Calculated properties

According to HISS, CrNi intermetallic in P4/mmm has a lowest Γ-point phonon frequency excluding acoustic modes (imaginary reported as negative) of 179.9 1/cm.
At the HISS level, YNiAl2 intermetallic in Cmcm (remark: doubtful: the average over energy may be far from the value at the Fermi level itself, and can even change the other way) shows a mean density of states in a window of roughly ±0.2 eV centred on EF of 0.317 states/eV per atom.
According to r²SCAN, Si4GeC3 in P-43m (remark: without LO-TO splitting) has a highest optical phonon frequency at Γ of 665 1/cm.
At the HSEsol+SOC level, Sc3Zn2Ga intermetallic in P-3m1 (under biaxial strain of +1.6% in the (0001) plane) shows an average volume per atom of 18.7 A^3/atom.
According to PET-MAD-S 1.6 (machine-learned potential), Ge2Si in P-3m1 (under biaxial strain of +0.75% in the (0001) plane) has an E(ε) − E(0) of 1.238 meV atom⁻¹ and a direction-averaged in-plane stress σip (positive for tension) of 1.192 GPa.
At the rev-vdW-DF2 level, TiSTe in R-3m (remark: doubtful: it includes the strain energy of another functional's geometry) shows a formation energy per atom of -1.10 eV per atom.
According to r2SCAN+D3(BJ), Na2SiSO6 in R3 has an average volume per atom of 9.6 A^3/atom.
According to PET-OMAD-S (machine-learned potential), Hg4CdSeTe4 in R3m (remark: without LO-TO splitting) has a highest optical phonon frequency at Γ of 161 1/cm.
At the PET-OMat-S (machine-learned potential) level, Hf2ZrTa3Cr6 in Cmmm shows a formation energy per atom of 0.10 eV per atom.
At the r²SCAN level, W6SiAs in Pm-3 shows a resistivity ρ at 300 K of 23.7 uOhm cm.
According to PET-OMat-S (machine-learned potential), calcium zinc phosphide (CaZn2P2) in P-3m1 (under biaxial strain of -1.5% in the (0001) plane) has an E(ε) − E(0) of 4.425 meV atom⁻¹ and a direction-averaged in-plane stress σip (positive for tension) of -2.505 GPa.
According to vdW-DF-cx, bismuth chromium oxide (BiCrO3) in R3c (remark: doubtful: it includes the strain energy of another functional's geometry) has a formation energy per atom of -1.72 eV per atom.
At the HSE level, TiMo2Al2 intermetallic in P4/mbm shows a mean density of states in a window of roughly ±0.2 eV centred on EF of 0.148 states/eV per atom.
According to r²SCAN, Ca4Cd2SbAsBi2 in Cm (on the lattice of Ca4Zn2SbAsBi2) has an average nearest-neighbour interatomic distance of 2.924 Å and an average distance from the Cd site to its first coordination shell of 3.055 Å.
According to HSE06+D3(BJ), zirconium titanium telluride (ZrTiTe4) in C2/m has an average volume per atom of 26.1 A^3/atom.
According to r²SCAN, LiNbO3-type ZnTiO3 in R3c (-3% uniaxial strain along [0001]) has a static dielectric constant ε0 of 37.3. Measurements on unstrained ZnTiO3 (R-3) find a static permittivity of 19 (microwave dielectric resonator).
At the GGA-PBEsol level, scandium magnesium antimonide (ScMg2Sb) in P4/mmm shows a mean density of states in a window of roughly ±0.2 eV centred on EF of 0.627 states/eV per atom, an average Fermi velocity of 4.989 10⁵ m/s, a free-carrier plasma energy averaged over all directions of 5.366 eV, a free-carrier plasma energy in the ab plane of 5.516 eV, an intraband plasma frequency ωp (E ∥ c) of 5.054 eV and a directionally averaged resistivity–mean free path product of 10.99 10⁻¹⁶ Ω m².
At the GGA-PBEsol level, post-perovskite MgGeO3 (remark: without LO-TO splitting) shows a highest optical phonon frequency at Γ of 727 1/cm. In experiments on MgGeO3 (R-3), the highest zone-centre phonon is 719 cm⁻¹ (powder, 293 K, Raman spectroscopy).
At the r²SCAN level, indium gallium aluminum nitride (In2GaAl2N5) in R3m ([1-100] axis strained uniaxially by +2%) (remark: doubtful) shows an average ε∞ of 5.783 and a directionally averaged long-wavelength refractive index of 2.405.
At the HSE level, tantalum manganese sulfide (TaMnS4) in P2/m shows a mean density of states in a window of roughly ±0.4 eV centred on EF of 0.194 states/eV per atom, a spin polarization near EF of 70.67 % and a max. atomic spin moment ms of 3.886 Bohr magnetons.
According to HSE, Pd3Pt2AuIn6 intermetallic in Immm has an average volume per atom of 17.9 A^3/atom.
According to r²SCAN, BaMnSO in P21/m (+1% biaxial strain in the (010) plane) has a net spin moment of 0.00 μB/atom.
At the AM05 level, strontium indium oxide (Sr2InO4) in I4/mmm shows a calculated E_gap of 0.00 eV.
At the r2SCAN+rVV10 level, HfSiSe in P4/nmm shows a formation energy per atom of -1.13 eV per atom.
At the GGA-PBEsol level, vanadium tungsten nitride (VW3N4) in Amm2 shows a resistivity ρ at 300 K of 17.5 uOhm cm.
At the HSE level, InAl3AsSb3 in Cm (under an applied pressure of 1 GPa) shows a lowest Γ-point phonon frequency excluding acoustic modes (imaginary reported as negative) of 42.08 1/cm.
At the SCAN0 level, CaC2-type BaO2 ([110] axis strained uniaxially by +1.5%) shows a calculated minimum direct band gap of 4.771 eV.
According to MS0, cubic TiS2 in Fd-3m has a formation energy per atom of -1.42 eV per atom. In the lab, TiS2 (P-3m1) shows a formation enthalpy of -407 kJ/mol (powder, thermochemical tables of Kubaschewski et al.).
At the MACE-MPA-0 (machine-learned potential) level, CoNiAl5 in Cm shows a formation energy per atom of -0.23 eV per atom.
According to r2SCAN0, magnesium vanadium oxide (Mg3VO4) in P2/c (under biaxial strain of -3.6% in the (100) plane) has a calculated E_gap of 5.14 eV.
According to GGA-PBEsol, magnesium zirconium lead oxide (MgZrPbO5) in P-1 has a θD from elastic constants of 424.2 K.
According to SevenNet-0 (machine-learned potential), TiCrSi3C5 in P3m1 has an average volume per atom of 10.8 A^3/atom.